First-principles data

Compound; Space group; System; Method; Remark; Result; experimental value
Sc2In4O9; P-3c1, trigonal; O-site Cl, Wyckoff position 12g (0.04, 0.36, 0.92), chemical potential limit giving the lowest defect formation energy; r²SCAN with HSE06 band edges; further charges may be stable; formation energy with Fermi level in mid gap 0.78 eV; -
BiMnO3; C2/c; -; HSE06 hybrid DFT; -; "lattice constant a 9.593 Å; lattice constant b 5.662 Å; lattice constant c 9.899 Å; cell angle β 111.44 degrees"; a = 9.569, b = 5.602, c = 9.879 Å (single crystal, 4.8 K, single-crystal X-ray diffraction, on the paper's own axes)